First-principles data

AlBP2 in Pmc21, No. 26 by MS1 → theoretical direct band gap 1.145 eV
Cd2Zn4S3Te3 in P3m1, No. 156 by PET-OMAD-S (machine-learned potential) → ΔH_f -0.50 eV atom⁻¹
Y3RhGa3Si2 in P-62m, No. 189 by PBEsol → lowest zone-centre optic mode frequency (negative when imaginary) 126.3 cm-1, phonon resistivity ρ_ph perpendicular to c at T = 300 K 35.01 micro-ohm cm, c-axis electron-phonon resistivity at 300 K 29.76 micro-ohm cm, total EPC strength λ 0.224, electronic mean free path ℓ at 300 K 10.57 nm
La2SbSe in P4/mmm, No. 123 by r2SCAN → near-Fermi-level density of states (DOS, window half-width ≈ 0.2 eV) 0.436 states/eV per atom, mean Fermi speed 6.147 10⁵ m/s, directionally averaged bare plasma frequency 3.782 eV, in-plane Drude plasma frequency 3.711 eV, Drude ħω_p (c-axis component) 3.920 eV, product of resistivity and electron mean free path, averaged over directions 22.42 10⁻¹⁶ Ω m²
CdZn2In2O6 in R3m, No. 160, under biaxial strain of +3% in the (11-20) plane by r²SCAN+D3(BJ)-ATM → strain energy E_s 13.52 meV atom⁻¹, average of the two in-plane principal stresses (tension taken as positive) 5.466 GPa
Ca2BiBr in R-3m, No. 166 by PET-OMat-S (machine-learned potential) (remark: without LO-TO splitting) → highest optical phonon frequency at Γ 189 cm-1
GaTlF6 in R-3, No. 148 by optB88-vdW → mean atomic volume 13.3 Å³ per atom
hafnium triselenide in P21/m, No. 11, +1.5% strain along [010], no Poisson relaxation by r²SCAN+D3(BJ) → lowest zone-centre optic mode frequency (negative when imaginary) 47.97 cm-1
Ba4SbICl4 in Cm, No. 8, +1.5% [010] uniaxial strain by rev-vdW-DF2 → theoretical bandgap 1.61 eV
hafnium indium carbide in R-3m, No. 166 by PBEsol → basal-plane ρλ 14.69 10⁻¹⁶ Ω m², c-axis resistivity–mean free path product 65.76 10⁻¹⁶ Ω m²
Ga7P3As3Sb in R3m, +2.4% uniaxial strain along [0001], other dimensions held by MACE-MPA-0 (machine-learned potential) → lowest zone-centre optic mode frequency (negative when imaginary) 31.96 cm-1
WNb2Mo3 in Cmmm, No. 65 by PBEsol → mean atomic volume 16.0 Å³ per atom
rubidium hydrosulfide in Cmcm, No. 63, same cell size and shape as KHS by PBEsol → theoretical direct band gap 3.172 eV
Ta8Al in I4/mmm, No. 139, under biaxial strain of -1% in the (001) plane by r2SCAN → out-of-plane strain normal to (001) 1.320 %
2H-cuprous aluminate in P63/mmc, No. 194, -3.6% biaxial (11-20) strain at constant perpendicular cell length by rigid-ion Morse (force field) → strain energy E_s 54.38 meV atom⁻¹, average of the two in-plane principal stresses (tension taken as positive) -27.41 GPa
C2HgN2S2 in P21/c, No. 14 by PET-MAD-S 1.6+D3(BJ) (machine-learned potential) → mean atomic volume 19.1 Å³ per atom; vs experimental value: C2HgN2S2 (C2/m): volume = 20.12 Å³/atom (diffraction)
YMnFeSi2 in I-4m2, No. 119 by PBEsol+SOC → near-Fermi-level density of states (DOS, window half-width ≈ 0.4 eV) 0.650 states/eV per atom, largest local magnetic moment (spin contribution) 2.107 Bohr magnetons, maximum on-site orbital magnetic moment (absolute value) 0.035 Bohr magnetons
MgCuGa in I4mm, No. 107 by PBEsol → ΔH_f -0.10 eV atom⁻¹
LiBaBi in P63/mmc by PET-MAD-S 1.6 (machine-learned potential) → bulk modulus B 25 GPa
SnGe2Si5 in P3m1, No. 156 by GFN1-xTB (tight binding) → near-Fermi-level density of states (DOS, window half-width ≈ 0.2 eV) 0.110 states/eV per atom
Cd4SSe3 in R3m, No. 160, +2% biaxial (0001) strain at constant perpendicular cell length by HISS → theoretical bandgap 1.89 eV
Sn4P5N3 in R3, No. 146 by HSE06 (remark: doubtful: the smearing may have much effect on the result) → theoretical bandgap 0.00 eV
SnPt3O8 in C2/m, No. 12 by PET-OMAD-S (machine-learned potential) → shear modulus (VRH average) 89.69 GPa, Young's modulus (Voigt–Reuss–Hill average) 234.3 GPa, max. Γ phonon freq. (computed cell) 747.0 cm-1, E_mix (ref. PtO2 and SnO2, both Pnnm) 26.86 meV atom⁻¹, isotropic Poisson ratio (VRH) 0.306, polycrystalline longitudinal sound velocity 5.538 km/s
MgAuP in P4/nmm, No. 129 by PET-MAD-S 1.6 (machine-learned potential) (remark: without LO-TO splitting) → highest optical phonon frequency at Γ 364 cm-1
hcp Al in P63/mmc by PBEsol → near-Fermi-level density of states (DOS, window half-width ≈ 0.4 eV) 0.429 states/eV per atom
AgAl7 in Cmmm, No. 65 by r2SCAN (remark: doubtful) → near-Fermi-level density of states (DOS, window half-width ≈ 0.2 eV) 0.306 states/eV per atom
γ′-gallium selenide in R-3m, No. 166, under biaxial strain of -1.5% in the (0001) plane by r²SCAN+D3(BJ) → theoretical direct band gap 1.688 eV; vs experimental value: unstrained GaSe (phase not stated): smallest direct gap = 2.02 eV (single crystal, 298 K)
LaLu3O6 in Pmn21, No. 31, under biaxial strain of +1% in the (100) plane by HSE06 → theoretical direct band gap 3.969 eV
Tl2HSCl in P4mm by LDA (remark: doubtful) → directionally averaged long-wavelength refractive index 2.665
CaSb2S4 in R-3m by r²SCAN+D3(BJ) → ΔH_f -0.91 eV atom⁻¹
AgCd2InSe4 in I-42m by r2SCAN → lowest zone-centre optic mode frequency (negative when imaginary) 33.58 cm-1, directionally averaged lattice thermal conductivity κ_L at 300 K 2.244 W m-1 K-1, lattice contribution to the thermal conductivity normal to the c axis at 300 K 2.176 W m-1 K-1, κ_ph ∥ c at 300 K 2.382 W m-1 K-1, lattice thermal conductivity (κ_xx + κ_yy + κ_zz)/3 at 300 K with one isotope per element 2.255 W m-1 K-1
MnIn in P6/mmm, No. 191, +2% strain along [11-20], no Poisson relaxation by SevenNet-0 (machine-learned potential) → lowest zone-centre optic mode frequency (negative when imaginary) 45.67 cm-1